Simulation summary

In the lab, CuMoO4 (P-1) shows a volume of 11.13 Å³/atom (diffraction). At the r2SCAN+U level, CuMoO4-III (P-1) shows a volume of 11.1 Å³/atom.

According to r2SCAN+rVV10, Li3InSiSe5 (Pna21) has a volume of 23.9 Å³/atom.

At the r2SCAN+rVV10 level, Be4Ga3Ge2As3Te4 (P2221) shows a volume of 22.6 Å³/atom.

At the DFT-PBEsol level, monoclinic Si5Te2Ti9 (P2_1/c) shows a volume of 16.1 Å³/atom.

At the r2SCAN+U level, monoclinic BiCoO3 (P2_1/m) shows a volume of 12.4 Å³/atom.

According to r2SCAN+rVV10, trigonal HfMgSc2Te6 (P-31c) has a volume of 29.6 Å³/atom.

When CuMgSb (F-43m) is measured, the volume is 19.55 Å³/atom (diffraction). According to DFT (r2SCAN), half-Heusler CuMgSb (F-43m) has a volume of 19.7 Å³/atom.

At the DFT-PBEsol level, cubic InNPd2Zr3 (Fd-3m) shows a volume of 16.5 Å³/atom.